Formula	Space group	System	Theory	Result	measured
TlSrO₆I	P312	-2% [11̄00] uniaxial strain	HSE	unit-cell edge length a 5.439 Å; c 5.264 Å; calculated density 6.244 g/cm^3; ⟨dNN⟩ 1.985 Å; distance from iodine to the closest atom in its first coordination shell 1.868 Å; distance from I to its farthest first-shell neighbor 1.879 Å	-
PdLa₄O₇	C2/m	-	r²SCAN	unit-cell edge length a 13.40 Å; lattice constant b 4.062 Å; c 9.333 Å; calculated density 6.938 g/cm^3; ⟨dNN⟩ 2.234 Å; ∠(a, c) of the conventional cell 133.2 degrees	a = 13.469, b = 4.026, c = 9.448 Å (diffraction, on the paper's own axes)
B2PSb	R3m	-	r²SCAN	unit-cell edge length a 3.474 Å; c 34.07 Å; calculated density 4.878 g/cm^3; ⟨dNN⟩ 2.052 Å	-
Ruddlesden-Popper Zr₃Ba₄S₁₀	I4/mmm	+3% [110] uniaxial strain	HSE	unit-cell edge length a 5.056 Å; c 35.43 Å; calculated density 4.197 g/cm^3; ⟨dNN⟩ 2.690 Å; distance from sulfur to the closest atom in its first coordination shell 2.474 Å; distance from S to its farthest first-shell neighbor 2.577 Å	-
CoPt2Pd2	I4/mmm	at 5 GPa	GGA-PBEsol	unit-cell edge length a 2.688 Å; c 18.97 Å; calculated density 16.04 g/cm^3; ⟨dNN⟩ 2.623 Å; distance from cobalt to the closest atom in its first coordination shell 2.580 Å; distance from Co to its farthest first-shell neighbor 2.688 Å	-
HfSiC₂	R3m	+1.5% [0001] uniaxial strain	r²SCAN	unit-cell edge length a 3.290 Å; c 67.50 Å; calculated density 7.263 g/cm^3; ⟨dNN⟩ 1.992 Å; distance from silicon to the closest atom in its first coordination shell 1.894 Å; distance from Si to its farthest first-shell neighbor 1.996 Å	-
Al₆PtCoNb₄	P3̄m1	-	r²SCAN	unit-cell edge length a 5.155 Å; c 7.876 Å; calculated density 7.214 g/cm^3; ⟨dNN⟩ 2.561 Å; distance from aluminum to the closest atom in its first coordination shell 2.421 Å; distance from Al to its farthest first-shell neighbor 2.984 Å	-
IrBa₃O₆	C2/m	under biaxial strain of +1.2% in the (010) plane	HSE	unit-cell edge length a 10.59 Å; lattice constant b 6.007 Å; c 6.373 Å; calculated density 6.860 g/cm^3; ⟨dNN⟩ 2.145 Å; distance from iridium to the closest atom in its first coordination shell 1.936 Å	-
ordered SnSe₀.₂₅S₀.₇₅	Cm	ordered Cm structure with 40% unlike-atom pairs	r²SCAN+rVV10	unit-cell edge length a 8.605 Å; lattice constant b 8.108 Å; c 6.202 Å; calculated density 5.409 g/cm^3; ⟨dNN⟩ 2.649 Å	-
ordered BaSn₀.₇₅Ge₂.₂₅	Cm	+0.8% [001] uniaxial strain	r²SCAN	unit-cell edge length a 11.56 Å; lattice constant b 11.34 Å; c 8.672 Å; calculated density 6.049 g/cm^3; ⟨dNN⟩ 2.825 Å; distance from barium to the closest atom in its first coordination shell 3.381 Å	-
AgSc₃CdMg	I4/mmm	under biaxial strain of +2% in the (110) plane	r²SCAN	unit-cell edge length a 4.916 Å; c 21.81 Å; calculated density 4.786 g/cm^3; ⟨dNN⟩ 3.026 Å; distance from scandium to the closest atom in its first coordination shell 2.977 Å; distance from Sc to its farthest first-shell neighbor 3.773 Å	-
C₃S₂ (carbon subsulfide)	Cmce	-	HSE06+D3	unit-cell edge length a 6.567 Å; lattice constant b 5.270 Å; c 13.56 Å; calculated density 1.417 g/cm^3; ⟨dNN⟩ 1.380 Å; distance from sulfur to the closest atom in its first coordination shell 1.542 Å	-